Formula & Symmetry & Case & Method & Remark & Result & measured \\
\hline
GeO9V3 & No. 130 & - & r²SCANh & - & volume 13.9 Å³ per atom & - \\
Ba5Cr5O14 & No. 164 & - & r²SCAN+U & - & formation energy -2.68 eV per atom & - \\
CHf3Sn & No. 63 & - & DFT (r2SCAN) & - & reflectance at 58.4 nm by TDDFT 4.85 %; reflectance at 30.4 nm by TDDFT 2.97 %; depth of absorption at 58.4 nm by TDDFT 23.9 nm; depth of absorption at 30.4 nm by TDDFT 7.0 nm & - \\
NbO7Sb3 & No. 2 & - & r²SCAN+rVV10 & - & net magnetic moment 0.00 μB per atom & - \\
SiO2 (silica) & No. 152 & - & a learned potential, at 300 K with vibrations, on a structure that the potential relaxed and DFT didn't & - & volume at 300 K with vibrations by a learned potential 12.52 Å³ per atom & SiO2 (P41212): volume 14.27 Å³/atom (diffraction) \\
Ge2SSc3 & No. 71 & (010) face & DFT (r2SCAN) & - & work function 4.40 eV & - \\
AsInS3 & No. 36 & gap: own, wavelength: 1064, thickness: 500 & r²SCAN with independent particles and HSEsol's gap, where absorption reaches 1 per μm & by direct transitions alone, 0.71 eV above the indirect gap & photon energy at which absorption reaches 1 per μm 2.16 eV & - \\
Mn2Pd9Sb & No. 123 & - & DFT (r2SCAN) & - & bulk modulus 162 GPa & - \\